Simulation summary

rhombohedral Co3Ni2Cu2 in R3m, Ir on the Co site (next to 9 Co and 3 Ni), x_Ir = 8.33% | r2SCAN | density of states within about 0.4 eV of the Fermi energy: 0.818 states/eV per atom | spin polarisation near the Fermi level: -61.06 % | total spin magnetic moment of the cell: 26.48 μ_B | largest on-site spin moment: 1.953 μ_B
monoclinic In2Ga2P3As(010) surface in Cm, 4.0 Å thick film | PET-OMat-S (machine-learned potential) | γ_surf: 0.43 J m-2
orthorhombic SnO in Pmn21 | vdW-DF | volume per atom: 22.7 A^3/atom [lab value: SnO (P4/nmm): volume 17.48 Å³/atom (diffraction)]
monoclinic La2Rh2Zn in C2/c | PET-OMAD-S (machine-learned potential) (remark: without LO-TO splitting) | highest optical phonon frequency at Γ: 213 cm⁻¹
triclinic HfTi3Mo4C8 in P-1, Si on the C site (site 2 of 3), substitution level 1/24 | PBEsol (remark: doubtful: the cell isn't fully relaxed) | energy of substitution: 2.81 eV
La4RuAu3 in Pmm2 | vdW-DF-cx | density of states within about 0.4 eV of the Fermi energy: 0.751 states/eV per atom
monoclinic AgVO3 in C2/c, Ta on the vanadium site, substitution level 1/8 | PBEsol | energy of substitution: -0.86 eV
monoclinic CrTe2I in C2/m | rVV10 | min. optical phonon freq. at Γ (imag. as negative): 47.16 cm⁻¹
rhombohedral Y3Se2(10-11) surface in R-3c, 14.2 Å thick film | PBEsol+SOC | work function: 3.13 eV
monoclinic Hf3Zr5C4S2O2 in Pm | OFR2 (remark: doubtful: it includes the strain energy of another functional's geometry) | energy relative to the composition-weighted average of Zr4C2SO and Hf4C2SO in their R-3m forms: -1.733 meV per atom
orthorhombic Mg2InAsN4 in Pmn21 | PBEsol | volume per atom: 12.8 A^3/atom
tetragonal CaRuB in P4/nmm | PBEsol (remark: without LO-TO splitting) | highest optical phonon frequency at Γ: 579 cm⁻¹
orthorhombic ZrTe5 in Cmcm, Pd on the Zr site, substitution level 1/6 | r2SCAN+rVV10 | energy of substitution: 3.97 eV
orthorhombic Zr5CN4 in Immm | PBEsol (remark: without LO-TO splitting) | highest optical phonon frequency at Γ: 574 cm⁻¹
Nb in Im-3m, Zn substituting for Nb, 1 in 32 | r2SCAN | density of states within about 0.4 eV of the Fermi energy: 1.292 states/eV per atom
HfCoSi in Pnma, (001) surface, 14.0 Å film | LDA | calculated bandgap: 0.00 eV
monoclinic BiTeO4 in Cc, neutral missing Te atom (3-fold site), 24-atom simulation cell, with respect to the elemental phases | LAK (remark: doubtful: it includes the strain energy of another functional's geometry) | formation energy E_f: 6.69 eV
monoclinic Zr5NbC6(010) surface in C2/m, 4.9 Å thick film | r2SCAN | density of states within about 0.2 eV of the Fermi energy: 0.431 states/eV per atom
rhombohedral Al4HfZr2C6 in R3m, In on the Al site (site 2 of 4), substitution level 1/16 | r2SCAN | a-axis length: 3.339 angstrom | lattice constant c: 49.42 angstrom | average distance from the dopant site to its 4 nearest neighbors: 2.219 angstrom | relative change in volume per atom: 1.198 %
Ru2Al3 in I4/mmm, Au substituting for Al (next to 6 Al and 8 Ru), 1 in 15 | PBEsol | density of states within about 0.4 eV of the Fermi energy: 0.305 states/eV per atom
L12 PtNi3, Na on the Ni site, substitution level 1/24 | r2SCAN | density of states within about 0.4 eV of the Fermi energy: 1.080 states/eV per atom | spin polarisation near the Fermi level: -70.97 % | total spin magnetic moment of the cell: 21.91 μ_B | largest on-site spin moment: 0.994 μ_B
triclinic NiTe2V2O10 in P-1, neutral missing O atom (next to 1 Ni and 2 Te), 30-atom simulation cell, with respect to the elemental phases | MS1 (remark: doubtful: it includes the strain energy of another functional's geometry) | formation energy E_f: 2.82 eV
triclinic TaNb6Ru7 in P-1, W on the Nb site (8-fold site), substitution level 1/12 | HSE06 (remark: doubtful: the cell isn't fully relaxed) | density of states within about 0.4 eV of the Fermi energy: 0.286 states/eV per atom
AuGa in P63/mmc, (11-20) surface, 5.8 Å film | HSE06 (remark: doubtful: it includes the strain energy of another functional's geometry) | γ_surf: 0.79 J m-2